Calculated properties

At the r2SCAN meta-GGA level, the Sr-Pd-Ga compound Sr5Pd2Ga (space group I4/mcm) shows a formation energy per atom of -0.48 eV atom⁻¹. According to r2SCAN+rVV10, Ba3InSe4Cl (space group I4/mcm) has a formation energy per atom of -2.06 eV atom⁻¹. At the r2SCAN meta-GGA level, Sr(AsF3)(AsF6)2 (space group P2_12_12_1) shows a formation energy per atom of -2.64 eV atom⁻¹. According to r2SCAN meta-GGA, the Mo-Co-Ni compound MoCoNi3 (space group Cm) has a formation energy per atom of 0.02 eV atom⁻¹. At the r2SCAN meta-GGA level, the Sr-Mg-Ir-Zn compound SrMgIrZn2 (space group P4/mmm) shows a formation energy per atom of -0.30 eV atom⁻¹. At the r2SCAN meta-GGA level, the Ca-Ag-Sn compound Ca3Ag8Sn (space group R3m) shows a formation energy per atom of -0.24 eV atom⁻¹. According to r2SCAN meta-GGA, CaMgAg2Sb2 (space group Pm) has a formation energy per atom of -0.50 eV atom⁻¹. At the r2SCAN meta-GGA level, Co2SbTe (space group P-6m2) shows a formation energy per atom of -0.02 eV atom⁻¹. Experiment gives ScRh3 (Pm-3m) a formation enthalpy of -206.8 kJ/mol (powder, direct synthesis calorimetry). At the r2SCAN meta-GGA level, the Sc-Rh compound ScRh3 (space group I4/mmm) shows a formation energy per atom of -0.61 eV atom⁻¹. At the r2SCAN+rVV10 level, TeSe2 (space group P21) shows a formation energy per atom of 0.01 eV atom⁻¹. At the r2SCAN meta-GGA level, Li2CrVS4 (lithium chromium vanadium sulfide) (space group C2/m) shows a formation energy per atom of -1.33 eV atom⁻¹. According to r2SCAN meta-GGA, the Ba-Cu-Ga compound Ba2Cu2Ga (space group Immm) has a formation energy per atom of -0.17 eV atom⁻¹. According to r2SCAN+rVV10, CsNd2Ag3Te5 (cesium neodymium silver telluride) (space group Cmcm) has a formation energy per atom of -1.07 eV atom⁻¹. At the r2SCAN meta-GGA level, the La-Ag-Ga compound La2AgGa3 (space group P3m1) shows a formation energy per atom of -0.64 eV atom⁻¹. At the r2SCAN meta-GGA level, Y2Ag2NpS6 (yttrium silver neptunium sulfide) (space group C2/m) shows a formation energy per atom of -1.63 eV atom⁻¹. According to r2SCAN+rVV10, K3WOS3Cl (space group Pca2_1) has a formation energy per atom of -1.66 eV atom⁻¹. According to r2SCAN meta-GGA, the La-Mg-Cu compound LaMgCu (space group C2/m) has a formation energy per atom of -0.15 eV atom⁻¹. At the r2SCAN meta-GGA level, the V-Ni-Ga compound VNiGa (space group P-62m) shows a formation energy per atom of -0.28 eV atom⁻¹. At the r2SCAN meta-GGA level, the Ba-Mg-Au-Ga compound BaMg2AuGa (space group I4mm) shows a formation energy per atom of -0.49 eV atom⁻¹. At the r2SCAN+rVV10 level, Tl2AgGeCl5 (space group Cmc2_1) shows a formation energy per atom of -0.99 eV atom⁻¹. According to r2SCAN meta-GGA, SrTaO2N (space group Ima2) has a formation energy per atom of -2.68 eV atom⁻¹. According to r2SCAN+rVV10, CsAgZrSeS2 (space group P2_1/m) has a formation energy per atom of -1.39 eV atom⁻¹. At the r2SCAN meta-GGA level, YRhPt4 (space group Cmmm) shows a formation energy per atom of -0.69 eV atom⁻¹. According to r2SCAN meta-GGA, Hf6ZrAl (space group Amm2) has a formation energy per atom of -0.07 eV atom⁻¹.